Q: What does HSE06+D3 give for C6H6S6 (space group P2_1/c, #14) (at 3 GPa)?
A: The volume is 11.8 Å³ per atom.
In the lab, C6H6S6 (P21/c) at ambient pressure shows a volume of 14.51 Å³/atom (293 K, diffraction).

Q: What does optPBE-vdW give for BaHfAs2O8 (space group P-3m1)?
A: The volume is 16.7 Å³ per atom.

Q: What does r2SCAN give for TiCr5Al2 (space group P-4m2, #115)?
A: The volume is 12.5 Å³ per atom.

Task: estimate the r2SCAN result for ZrMo3 (space group Immm, #71).
Answer: volume 17.0 Å³ per atom